First-principles data

Compound; Symmetry; System; observed; Functional; Calculated E_g [eV]
wurtzite cadmium sulfide; -; -; band gap 2.42 eV; HSE06@PBE; 2.13
AsScSe₂Te; R3m; -; -; hybrid DFT (HSE06); 0.62
titanium orthosilicate; Cmmm; -; -; DFT (LDA); 0.89
FeB-type lanthanum monosilicide; -; (010) facet, slab thickness = 4.0 Å; bulk LaSi (Pnma): band gap 0 eV (a metal, no gap); PBE+D3(BJ); 0.28
Mo3WS4Te4; -; sheet; -; PBE0@PBE; 2.20
indium; -; (001)-oriented film, ca. 12 Å thick; -; DFT (LDA); 0.00
ordered Si₀.₅Ge₀.₂₅Sn₀.₂₅; R3m; (11-20) facet, 8.2 Å thick hydrogen-passivated film; -; DFT (PBEsol); 1.06
ordered Mg₀.₅Cd₀.₅Cl₂; P2/c; two-dimensional structure, 1-layer-thick film; -; PBE0@PBE; 6.50